Calculated properties

Crystal  Symmetry  Case  measured  Method  Remark  Ionization potential [eV]
(100)-oriented MgZnHgTe<sub>3</sub> surface  Imm2  t<sub>film</sub> = 11.2 Å  -  r2SCAN+D3(BJ)  -  5.41
Al2SeS  Pmn21  (100) surface, 7.5 Å film  -  GGA-PBE  -  5.94
(100)-oriented rutile SnO<sub>2</sub> surface  P4<sub>2</sub>/mnm  t<sub>film</sub> = 14.5 Å  SnO2 (rutile, P42/mnm): ionisation energy = 8.5 eV  r²SCAN  -  8.43
(010)-oriented Al<sub>5</sub>InAs<sub>6</sub> surface  Cm  t<sub>film</sub> = 18.3 Å  -  GGA-PBE  -  5.23
GaN  -  (10-10)-oriented film, thickness of about 14 Å, with substitution of the outermost Ga by Al  -  r²SCAN  -  5.64
(110)-oriented chalcopyrite LiInTe<sub>2</sub> surface  -  t<sub>film</sub> = 11.5 Å  -  HSE06@PBE  -  6.09
(010)-oriented Nb<sub>2</sub>O<sub>5</sub> surface  Pmmn  t<sub>film</sub> = 19.3 Å  Nb2O5 (phase not stated): ionisation energy = 7.79 eV  GGA-PBE  -  5.78
SnSSe  P6<sub>3</sub>mc  2D sheet, 2 ML  -  DFT-LDA  doubtful  6.76
(010)-oriented GaAl<sub>3</sub>PAs<sub>3</sub> surface  Cm  t<sub>film</sub> = 10.0 Å  -  PBE+D3(BJ)  -  5.31
(11-20)-oriented InGa<sub>2</sub>ScN<sub>4</sub> surface  P3m1  t<sub>film</sub> = 6.7 Å  -  GGA-PBEsol  -  5.09
stishovite (SiO<sub>2</sub>)  -  (001) surface, t<sub>film</sub> = 6.7 Å  SiO2 (amorphous): ionisation energy = 9.4 eV  PBE+D4  -  7.03
AlOCl  Pmmn  sheet, 1 layer  -  rev-vdW-DF2  -  7.99
In<sub>2</sub>AlN<sub>3</sub>  -  (100)-oriented film, roughly 10 angstroms thick, using the ordered phase's crystallographic axes, outermost indium atoms replaced by gallium  -  GGA-PBE  -  5.53
(11-20)-oriented 2H-AlP surface  -  t<sub>film</sub> = 11.7 Å  -  DFT-LDA  -  5.91
(0001)-oriented InGaO<sub>3</sub> surface  R-3  t<sub>film</sub> = 19.1 Å  -  GGA-PBE  -  6.12
ordered W<sub>0.5</sub>Mo<sub>0.5</sub>Se<sub>2</sub>  Pmmn  2D sheet, 1-layer  -  HSE06+D3(BJ)-ATM  -  5.58